First-principles data

| Crystal | Space group | Theory | Remark | Result | expt. |
|---|---|---|---|---|---|
| IrGa2O5 | P21/c | r²SCAN | the magnetic order is undecided | largest atomic moment 0.14 μB; magnetisation 0.04 T; size of the spin polarisation at Fermi level 3 %; lead of parallel spins over the best other order 0.0 meV per magnetic atom | - |
| Cu2Ge3O8 | C2/m | r2SCAN+U | - | largest atomic moment 0.73 μB; magnetisation 0.00 T; lead of parallel spins over the best other order -3 meV per magnetic atom | - |
| CoLiBr2Cl | P-1 | r2SCAN+U | - | largest atomic moment 2.67 μB; magnetisation 0.00 T; lead of parallel spins over the best other order -1.9 meV per magnetic atom | - |
| FeCsO2 | Pna21 | r2SCAN+U | - | largest atomic moment 3.71 μB; magnetisation 0.00 T; lead of parallel spins over the best other order -301 meV per magnetic atom | FeCsO2 (Pbca): ordered moment = 3.9 μB (for Fe, neutron powder diffraction) |
| MoNiCa2O6 | C2/m | r2SCAN+U | - | largest atomic moment 1.69 μB; magnetisation 0.00 T; lead of parallel spins over the best other order -16 meV per magnetic atom | - |
| CrNi2CuO6 | P1 | r2SCAN+U | the magnetic order is undecided | largest atomic moment 1.67 μB; magnetisation 0.05 T; size of the spin polarisation at Fermi level 75 % | - |
| SrCuS2O6 | P-1 | r²SCAN | the magnetic order is undecided | largest atomic moment 0.44 μB; magnetisation 0.04 T; lead of parallel spins over the best other order -1 meV per magnetic atom | - |
| CuLi2O2 | Immm | r2SCAN+U | - | largest atomic moment 0.66 μB; magnetisation 0.00 T; lead of parallel spins over the best other order -3 meV per magnetic atom | ordered moment = 0.963 μB (orthorhombic Immm, single crystal, for Cu, 2 K, single-crystal neutron diffraction), saturation moment per atom = 0.198 μB (single crystal, in a saturating field, 1.45 K, pulsed-field magnetization to 60 T) |
| Sc2Co2Se5 | P-1 | r2SCAN+rVV10 | - | largest atomic moment 2.18 μB; magnetisation 0.00 T | - |
| V2Sc5MgLiN8 | P3m1 | r²SCAN | - | largest atomic moment 1.35 μB | - |
| ScAgPb | P63/mmc | r²SCAN | the magnetic order is undecided | largest atomic moment 0.33 μB; magnetisation 0.00 T; size of the spin polarisation at Fermi level 0.00 %; lead of parallel spins over the best other order -3.9 meV per magnetic atom | - |
| Ti3Mn3GeSi2 | P-62m | r²SCAN | - | largest atomic moment 3.24 μB; magnetisation 0.67 T; size of the spin polarisation at Fermi level 32 %; lead of parallel spins over the best other order 94 meV per magnetic atom | - |
| ZrPdCoO6 | Pc | r2SCAN+U | the magnetic order is undecided | largest atomic moment 0.42 μB; magnetisation 0.13 T; size of the spin polarisation at Fermi level 98 %; lead of parallel spins over the best other order 0.0 meV per magnetic atom | - |
| MnTi2Sc | P4/nmm | r²SCAN | the magnetic order is undecided | largest atomic moment 0.64 μB; magnetisation 0.37 T; size of the spin polarisation at Fermi level 56 % | - |
| Ta3Ni2Ga | C2/m | r²SCAN | the magnetic order is undecided | largest atomic moment 0.47 μB; magnetisation 0.05 T; size of the spin polarisation at Fermi level 3 %; lead of parallel spins over the best other order 0.0 meV per magnetic atom | - |
| AlCo3Mn2 | P63/mmc | r²SCAN | - | largest atomic moment 3.80 μB; magnetisation 1.92 T; size of the spin polarisation at Fermi level 15 %; lead of parallel spins over the best other order 67 meV per magnetic atom | - |
| Ni2FeAc | R-3m | GGA-PBEsol | - | largest atomic moment 2.40 μB; magnetisation 0.00 T; size of the spin polarisation at Fermi level 0.00 %; lead of parallel spins over the best other order -45 meV per magnetic atom | - |
| PdFeAs | Pm | r²SCAN | - | largest atomic moment 3.17 μB; magnetisation 0.00 T; size of the spin polarisation at Fermi level 0.00 %; lead of parallel spins over the best other order -143 meV per magnetic atom | - |
| MnMg2LaP3 | P63/mmc | r2SCAN+rVV10 | - | largest atomic moment 4.07 μB; magnetisation 0.00 T; lead of parallel spins over the best other order -98.4 meV per magnetic atom | - |
| Cu15O20As2 | P-1 | r²SCAN | - | largest atomic moment 0.59 μB; magnetisation 0.00 T; size of the spin polarisation at Fermi level 0.00 % | - |
| Tb2Pt3Cr3Te6 | P-3m1 | r²SCAN | 4f moments left out; the magnetic order is undecided | largest atomic moment 3.68 μB; magnetisation 0.16 T; size of the spin polarisation at Fermi level 8 %; lead of parallel spins over the best other order -364 meV per magnetic atom | - |
| CuMn3Ba2Sb3Te | P4/nmm | r²SCAN | - | largest atomic moment 4.14 μB; magnetisation 0.00 T; lead of parallel spins over the best other order -316 meV per magnetic atom | - |
| Pt3Ni2 | P-1 | r²SCAN | - | largest atomic moment 1.05 μB; magnetisation 0.49 T; size of the spin polarisation at Fermi level 58 %; lead of parallel spins over the best other order 33 meV per magnetic atom | - |
| Nb2LiO4 | Pnnm | r²SCAN | the magnetic order is undecided | largest atomic moment 0.04 μB; magnetisation 0.03 T; size of the spin polarisation at Fermi level 45 % | - |
| Mo2Ba3As4 | C2/c | r²SCAN | - | largest atomic moment 1.09 μB; magnetisation 0.00 T; lead of parallel spins over the best other order -59 meV per magnetic atom | - |
| TiFe2O5 | Cc | r2SCAN+U | - | largest atomic moment 3.97 μB; magnetisation 0.00 T; lead of parallel spins over the best other order -143 meV per magnetic atom | - |
| Ti4Fe4La8GeAsP2N12 | Pm | r²SCAN | - | largest atomic moment 2.82 μB; magnetisation 0.02 T; size of the spin polarisation at Fermi level 51 %; lead of parallel spins over the best other order -198 meV per magnetic atom | - |
| InWBa3P4 | I4/mcm | r²SCAN | - | largest atomic moment 0.23 μB; magnetisation 0.04 T; size of the spin polarisation at Fermi level 62 % | - |
| Pd2Co3V | C2/m | GGA-PBEsol | - | largest atomic moment 1.60 μB; magnetisation 0.65 T; size of the spin polarisation at Fermi level 34 %; lead of parallel spins over the best other order 4 meV per magnetic atom | - |
| CuTaF8 | P21/m | r2SCAN+rVV10 | - | largest atomic moment 1.21 μB; magnetisation 0.00 T; lead of parallel spins over the best other order -33 meV per magnetic atom | - |
| VRu2O7 | P-1 | r2SCAN+rVV10 | - | largest atomic moment 1.09 μB; magnetisation 0.00 T; size of the spin polarisation at Fermi level 68 % | - |
| orthorhombic MnErO3 | - | HSE | 4f moments left out | largest atomic moment 3.27 μB; magnetisation 0.00 T; lead of parallel spins over the best other order -4 meV per magnetic atom | - |